First-principles data

orthorhombic SiGe [No. 51], -2.4% biaxial strain parallel to (100) by PBE → strain energy per atom 14.41 meV atom⁻¹, mean in-plane stress σ∥ (positive = tensile) -4.443 GPa
Hf2TiSe4Te2 [P3m1], +0.8% biaxial strain in the (0001) plane by r2SCAN+D3(BJ) → volume 26.2 Å³/atom
HfNI, 2D sheet, isotropic in-plane strain of -1% by PET-OMat-S+D3(BJ) (machine-learned potential) → wavenumber of the lowest-lying optical phonon at the Brillouin zone centre (negative if imaginary) 61.01 cm⁻¹
rhombohedral SnZnO3 [No. 155], at p = 5 GPa by PBE0@PBE → calculated minimum direct band gap 3.975 eV [expt.: SnZnO3 (R-3) at ambient pressure: band gap = 3.7 eV (powder, optical absorption)]
Y2Re4SiGeC2 [Amm2], -2.4% biaxial strain in the (001) plane by PBEsol (remark: doubtful: the average over energy may be far from the value at the Fermi level itself, and can even change the other way) → N(E) within ~0.2 eV of EF 0.521 states/eV per atom
monoclinic Li4Cl3Br [No. 12], +2.4% biaxial strain parallel to (010) by r2SCAN → conduction-band effective mass 0.46 mₑ
trigonal AlBN2 [No. 156], under biaxial strain of -4.5% in the (0001) plane, other dimensions fixed by GW (G0W0@PBEsol) → calculated band gap 4.99 eV
wurtzite SiC, initial structure: wurtzite by r2SCAN → ΔEf -0.36 eV atom⁻¹ [expt.: SiC (phase not stated): formation enthalpy = -65.3 kJ/mol (298 K, marked uncertain)]